K4Cu2PSb (Amm2)
functional: PET-OMat-S (machine-learned potential)
K_0: 21 GPa

AlLuB2O6 (R-3)
functional: HSE06
ΔH_f: -3.1 eV/atom

ordered SnS1.5Te0.5 (P3m1), uniaxial [1-100] strain of -1.5%
functional: rev-vdW-DF2
average Poisson strain: 0.510 %

InSb4S7 (P-3m1)
functional: rev-vdW-DF2
electronic DOS in a window of about ±0.4 eV centered on the Fermi energy: 0.243 states/eV per atom

Cr3HfC2N2 (R-3m)
functional: PBEsol+SOC
remark: not the ground state
computed band-gap energy: 0.0 eV

Fe3Co4Sn (P4/mmm)
functional: PET-OMat-S (machine-learned potential)
Voigt–Reuss–Hill shear modulus: 63.24 GPa
Young's modulus E in the Hill approximation: 167.8 GPa
stiffness matrix element C11: 271.9 GPa
stiffness matrix element C12: 60.75 GPa
stiffness matrix element C13: 145.7 GPa
stiffness matrix element C33: 201.1 GPa

Nb4MoSi3C8 (P3m1), +0.8% biaxial strain in the (0001) plane
functional: PET-OMAD-S (machine-learned potential)
strain-induced change in total energy: 1.553 meV per atom
mean in-plane stress (negative in compression): 2.487 GPa

Ge (C2/m)
functional: GFN1-xTB (tight binding)
remark: without LO-TO splitting
highest-frequency Γ mode without LO–TO splitting: 246 cm^-1
lab value: Ge (diamond type, Fd-3m): highest zone-centre phonon = 301 cm⁻¹ (Raman scattering)

Fe2Ti2Zr2As3 (Imm2)
functional: HSE06
remark: doubtful: it includes the strain energy of another functional's geometry
configurational energy (Amm2 ordering taken as zero): -291.6 meV per atom

MnCsOSe (P4/nmm), using the TlMnOSe cell parameters
functional: PBEsol+DMFT
largest lasting magnetic moment of any d shell in the paramagnetic regime: 4.196 μB
largest instantaneous d-shell magnetic moment: 4.305 μB

Pt (R-3m), under biaxial strain of -2% in the (0001) plane
functional: r²SCAN
lattice parameter a: 2.693 Å
cell length c: 21.63 Å
crystal density: 21.47 g/cc
average distance from each atom to its closest neighbor: 2.693 Å
shortest center-to-vertex distance in the Pt coordination polyhedron: 2.693 Å
d_max from Pt to its first coordination shell: 2.873 Å
lab value: unstrained Pt (Fm-3m): density = 21.37 g/cm³ (298 K)

PdAu6In2 (C2/m)
functional: HSE06
remark: doubtful: it includes the strain energy of another functional's geometry
ΔH_f: -0.2 eV/atom

YGeTaO6 (P312)
functional: HSE06
computed minimum vertical band gap: 5.207 eV
hole conductivity effective mass (directional harmonic mean): 2.019 m_0
median photon energy of the optical transitions: 10.81 eV

2H-NbS2, under uniaxial strain of +1.5% in the [1-100] direction, other dimensions fixed
functional: GFN1-xTB (tight binding)
remark: doubtful: it relaxed to a cell whose proportions differ from the given one's by over 8%
electronic DOS in a window of about ±0.2 eV centered on the Fermi energy: 1.419 states/eV per atom
strain-induced change in total energy: 0.261 meV per atom
uniaxial stress σ (positive in tension): 0.676 GPa

SnBaO3 (R-3), external pressure of 5 GPa
functional: HSE06
lattice parameter a: 5.628 Å
cell length c: 16.86 Å
crystal density: 6.548 g/cc
average distance from each atom to its closest neighbor: 2.148 Å
shortest center-to-vertex distance in the Ba coordination polyhedron: 2.520 Å
d_max from Ba to its first coordination shell: 2.798 Å
lab value: SnBaO3 (Pm-3m) at ambient pressure: density = 7.24 g/cm³

HfNbSe3Te (P3m1)
functional: r2SCAN+rVV10
electronic DOS in a window of about ±0.2 eV centered on the Fermi energy: 0.456 states/eV per atom
Voigt–Reuss–Hill shear modulus: 25.76 GPa
Young's modulus E in the Hill approximation: 62.47 GPa
stiffness matrix element C11: 122.1 GPa
stiffness matrix element C12: 25.53 GPa
stiffness matrix element C13: 9.67 GPa

LiTaPtZn (F-43m)
functional: r²SCAN
ΔH_f: -0.5 eV/atom

ordered ZnSn0.5Ge0.5N2 (Pmn2_1), under biaxial strain of +1.5% in the (010) plane
functional: PBEsol
volume per atom: 13 A^3/atom

Ru4CoIr7 (C2)
functional: PBEsol
electronic DOS in a window of about ±0.4 eV centered on the Fermi energy: 0.972 states/eV per atom

CuCo3Ru (R3m)
functional: PBEsol+DMFT
largest lasting magnetic moment of any d shell in the paramagnetic regime: 0.881 μB
largest instantaneous d-shell magnetic moment: 1.649 μB
mass enhancement m*/m: 2.104

NiPt3Si8 (Pm-3m), -1.2% biaxial strain in the (110) plane
functional: AM05
volume per atom: 15 A^3/atom

Ir8Ni3 (C2/m), at 5 GPa
functional: LDA
electronic DOS in a window of about ±0.4 eV centered on the Fermi energy: 1.177 states/eV per atom

Fe3Cr (Pm-3n)
functional: r²SCAN
remark: doubtful
ΔH_f: 0.1 eV/atom

PbAg2Te3 (Cmc2_1), using the Ag2GeTe3 cell parameters
functional: HSE06
computed band-gap energy: 0.0 eV

SnNiCo2 (P4/mmm), using the Co2NiGa cell parameters
functional: LDA
electronic DOS in a window of about ±0.2 eV centered on the Fermi energy: 1.281 states/eV per atom
mean Fermi speed: 1.901 10⁵ m/s
near-E_F spin polarization: -30.75 %
largest single-site spin moment (m_max): 0.671 μB

ordered Mg2SeI1.5Br0.5 (Cm)
functional: optB86b-vdW
remark: doubtful
electron band mass: 0.39 m_0

dolomite MgCaC2O6 (R-3), uniaxial [11-20] strain of -0.8%
functional: PBEsol
volume per atom: 11 A^3/atom
lab value: unstrained MgCaC2O6 (R-3): volume = 10.67 Å³/atom (diffraction)

C10H18 (P2_1/c), external pressure of 1 GPa
functional: HSE06+D3
d_max from H to its first coordination shell: 1.100 Å
volume change: -7.318 %

Pt3V2 (Immm), external pressure of 3 GPa
functional: SCAN
electronic DOS in a window of about ±0.2 eV centered on the Fermi energy: 0.763 states/eV per atom

α-MoNiO4, under biaxial strain of +0.8% in the (100) plane
functional: r²SCAN
volume per atom: 12 A^3/atom

BaP2O4H4 (Ccce), +1% uniaxial strain along [001]
functional: r2SCAN+D3(BJ)
volume per atom: 13 A^3/atom
lab value: unstrained BaP2O4H4 (Ccce): volume = 13.64 Å³/atom (296 K, diffraction)

Sn7HfB4N4 (Cm)
functional: r²SCAN
volume per atom: 17 A^3/atom